Simulation summary

Crystal; Space group; Case; experiment; Theory; Volume [Å³ per atom]
BaRuNiAs2; I-4m2; -; -; HSE06; 20.2
RaPbSeO6; P312; -; -; PET-MAD-S 1.6 (machine-learned potential); 16.1
WSSe; P-3m1; biaxial ε_∥ = -1.6%, (0001) plane; -; PET-OMat-S+D3(BJ) (machine-learned potential); 18.3
Li3Na3TePo2; Imm2; ε_[001] = +0.75%, uniaxial; -; PBEsol; 29.0
Fe2LaC2; I4/mmm; biaxial ε_∥ = +3%, (001) plane; -; r2SCAN; 12.7
Sn7Si; R3m; -; -; r2SCAN+SOC; 33.2
ScYGe2; Pm; -; -; HSE12; 20.8
Al3InSc2N6; P-3m1; biaxial ε_∥ = -0.8%, (0001) plane; -; SCAN0; 9.7
zinc-blende CdSe; F-43m; ε_[110] = -1.5%, uniaxial; unstrained CdSe (P63mc): volume 28.05 Å³/atom (diffraction); r2SCAN; 28.7
Al3InP3Sb; P3m1; -; -; PBEsol; 23.7
As3O4I; P4/mmm; -; -; r2SCAN; 14.9
rock-salt RbI; Fm-3m; -; volume 49.21 Å³/atom (diffraction); r2SCAN; 50.7
Sn2SSeTe2; P3m1; -; -; vdW-DF-cx; 27.4
Sc3Hf2ZrIr6; C2/m; -; -; r2SCAN; 17.1
α-VSr2O4; I4/mmm; biaxial ε_∥ = +2.4%, (100) plane; unstrained VSr2O4 (I4/mmm): volume 13.22 Å³/atom (diffraction); PBEsol; 13.3
GaCuSe2; P-4m2; -; GaCuSe2 (I-42d): volume 21.76 Å³/atom (293 K, diffraction); B3PW91; 22.3
ZrAuAsO5; C2/c; -; -; PBEsol; 14.7
CaTi2Pt3; P4/mmm; -; -; r2SCAN; 17.8
Bi4O7; P-1; -; volume 15.47 Å³/atom (diffraction); r2SCAN; 15.6
ZnBa2Te2F2; P-4m2; -; -; SevenNet-0 (machine-learned potential); 27.5
W4SiC3; Fmm2; -; -; PBEsol; 11.5
Zr2N2Se; P63/mmc; -1% biaxial strain in the (0001) plane; -; HSE06; 14.9
ordered AlP0.75Sb0.25; R3m; -; -; PBEsol; 22.4
half-Heusler ZrIrAs; F-43m; -; -; MS0; 18.8